Computed values

WGe2 (tungsten digermanide) (I4/mmm)
functional: DFT (r2SCAN)
volume: 15 Å³/atom

Al3 Co1 Pd2 (P4/mmm)
functional: DFT (r2SCAN)
volume: 13 Å³/atom

Ba4 Br1 Sb1 Se2 (I4/mmm)
functional: hybrid DFT (HSE06)
volume: 39 Å³/atom

Mo5 Nb2 Ta1 (I4/mmm)
functional: hybrid DFT (HSE06)
volume: 16 Å³/atom

As1 Cs2 Rb1 (Fm-3m)
functional: DFT-PBEsol
volume: 40 Å³/atom

Cd2 Mg2 S3 Se1 (Pmm2)
functional: PET-MAD-S 1.6 (machine-learned potential)
volume: 25 Å³/atom

Rb2HfBrI5 (I4mm)
functional: DFT (r2SCAN)
volume: 43 Å³/atom

In1 Ti1 Zr2 (P4/mmm)
functional: WC
volume: 21 Å³/atom

PtCu (Pmma)
functional: SevenNet-l3i5 (machine-learned potential)
volume: 14 Å³/atom

Be3HgZn2Te6 (P3m1)
functional: hybrid DFT (HSE06)
volume: 27 Å³/atom

gray As (R-3m), -2% uniaxial strain along [11-20]
functional: r²SCAN+D3(BJ)
volume: 22 Å³/atom
measured: unstrained As (R-3m): volume = 21.33 Å³/atom (78 K, diffraction)

As3 Hf1 La1 Zn1 (P2_1/m)
functional: DFT (r2SCAN)
volume: 23 Å³/atom

Al1 In2 Sb3 (Cm)
functional: DFT-PBEsol
volume: 25 Å³/atom

VAl (Cmmm)
functional: PET-OMAD-S (machine-learned potential)
remark: doubtful: it relaxed to a cell whose proportions differ from the given one's by over 8%
volume: 14 Å³/atom

Ti2InC (P63/mmc), +3.6% biaxial strain in the (10-10) plane
functional: PET-OMat-S (machine-learned potential)
volume: 16 Å³/atom

AgTlSe (Pnma), -1.6% biaxial strain in the (010) plane
functional: PET-OMAD-S (machine-learned potential)
volume: 23 Å³/atom
measured: unstrained AgTlSe (Pnma): volume = 25.11 Å³/atom (diffraction)